Crystal; Symmetry; Functional; Remark; Result; measured
TbTeF; P213; DFT-HSE06; 4f levels left out; computed direct band gap 3.42 eV; -
Ca2HfSnN4; C2/m; r2SCAN+rVV10; -; computed direct band gap 2.15 eV; -
BaMg(TeO3)2; Pnma; PBE0; -; "computed direct band gap 5.56 eV; density ρ 4.56 g/cm3"; -
Rb4Cu2HgO4; C2/m; r2SCAN+U; -; computed direct band gap 1.89 eV; -
LiAlP2S6; P-31c; HSE06+D3; -; "computed direct band gap 3.57 eV; density ρ 2.58 g/cm3; energy relative to competing phases 30 meV/atom"; -
CaSnSe2; I4_1/amd; DFT-HSE06; -; "computed direct band gap 1.00 eV; density ρ 4.87 g/cm3"; -
ZnGaGeN3; Pna2_1; DFT-HSE06; -; "computed direct band gap 3.17 eV; bandgap calculated with spin–orbit coupling (SOC) 3.17 eV; density ρ 6.08 g/cm3; energy relative to competing phases 4 meV/atom"; ZnGaGeN3 (alloy, P63mc): band gap 3.03 eV (diffuse reflectance)
TlNbO3; Fd-3m; DFT-r2SCAN; -; computed direct band gap 1.47 eV; -